Calculated properties

- L12 PtCu3, under uniaxial strain of +1.5% in the [110] direction: LDA (VWN) (remark: doubtful) mean Fermi velocity 5.119 10⁵ m/s
- ruthenium monosilicide [Fm-3m]: hybrid DFT (HSE06) (remark: doubtful) mean Fermi velocity 4.335 10⁵ m/s
- BaPdAs [P-6m2]: DFT (r2SCAN) mean Fermi velocity 4.847 10⁵ m/s, shear modulus (Hill average) 25.55 GPa, Young's modulus (Hill average) 67.83 GPa, elastic constant C11 114.5 GPa, elastic constant C12 72.23 GPa, elastic constant C13 34.15 GPa
- L12 Ni3Sn, uniaxially strained by +2.4% along [001], zero transverse strain: DFT (PBEsol) mean Fermi velocity 1.474 10⁵ m/s, energy relative to the unstrained cell 5.622 meV/atom, uniaxial stress, positive in tension 6.194 GPa
- PdAuGa2 [P4/mmm]: HSE03 (remark: doubtful) mean Fermi velocity 11.03 10⁵ m/s
- FeAu [R-3m]: rSCAN (remark: doubtful) mean Fermi velocity 4.296 10⁵ m/s
- anti-CdI2-type ditantalum carbide, -4.5% (10-10) biaxial strain: SCAN (remark: doubtful) mean Fermi velocity 4.384 10⁵ m/s
- β-TiIr [Pm-3m], at p = 12 GPa: v2-sregTM (remark: doubtful) mean Fermi velocity 2.967 10⁵ m/s
- neptunium dihydride [Fm-3m], +0.8% (001) biaxial strain: DFT (PBEsol) (remark: not the ground state) mean Fermi velocity 1.355 10⁵ m/s, spin polarisation near the Fermi level 74.99 %, largest spin moment on one atom 2.910 μB, energy relative to the unstrained cell 0.225 meV/atom, mean in-plane stress, positive in tension 0.339 GPa
- AlTaNi2 [P4/mmm]: DFT (PBEsol) (remark: doubtful) mean Fermi velocity 4.522 10⁵ m/s
- L12 Mn3Ge, +1.6% (111) biaxial strain: DFT (r2SCAN) mean Fermi velocity 3.046 10⁵ m/s, largest spin moment on one atom 3.242 μB, energy relative to the unstrained cell 5.915 meV/atom, mean in-plane stress, positive in tension 4.063 GPa [observed: unstrained Mn3Ge (Pm-3m): ordered moment = 0.87 μB (powder, for Mn, saturation magnetisation per Mn)]
- AuCuIn2 [P3m1]: WC (remark: doubtful) mean Fermi velocity 8.187 10⁵ m/s
- 3R-niobium(IV) sulfide: r2SCAN+rVV10 mean Fermi velocity 2.210 10⁵ m/s
- MnPd [P4/mmm], at p = 3 GPa: DFT (PBEsol) (remark: not the ground state) mean Fermi velocity 5.340 10⁵ m/s, spin polarisation near the Fermi level -42.02 %, largest spin moment on one atom 3.701 μB [observed: MnPd (CuAuI type, P4/mmm) at ambient pressure: ordered moment = 4.4 μB (for Mn, 298 K, neutron diffraction)]
- NbZrN2 [P-6m2]: DFT (r2SCAN) (remark: doubtful) mean Fermi velocity 4.243 10⁵ m/s
- AgPd2Zn [Fm-3m]: DFT (r2SCAN) (remark: doubtful) mean Fermi velocity 9.509 10⁵ m/s
- Au2AgSb [P4/mmm]: DFT-LDA (remark: doubtful) mean Fermi velocity 7.138 10⁵ m/s
- SnSb3 [I4/mmm]: DFT (PBEsol) (remark: doubtful) mean Fermi velocity 8.958 10⁵ m/s
- NiAs-type zirconium monotelluride: DFT-LDA (remark: doubtful) mean Fermi velocity 3.292 10⁵ m/s
- Ni2AuZn [I4/mmm], -2.25% (001) biaxial strain: DFT (PBEsol) mean Fermi velocity 3.081 10⁵ m/s, energy relative to the unstrained cell 4.757 meV/atom, mean in-plane stress, positive in tension -2.790 GPa
- hcp elemental cadmium [P63/mmc], at p = 1.5 GPa: DFT (r2SCAN) (remark: doubtful) mean Fermi velocity 12.42 10⁵ m/s
- L1₂-ordered Pt3Ag, under uniaxial strain of +0.75% in the [111] direction: DFT-LDA mean Fermi velocity 4.171 10⁵ m/s
- CaZn [Cmcm]: DFT-LDA (remark: doubtful) mean Fermi velocity 4.431 10⁵ m/s
- Mo2RhAl [P4/mmm]: DFT (PBEsol) mean Fermi velocity 2.744 10⁵ m/s, shear modulus (Hill average) 98.10 GPa, Young's modulus (Hill average) 258.1 GPa, elastic constant C11 445.5 GPa, elastic constant C12 89.07 GPa, elastic constant C13 188.8 GPa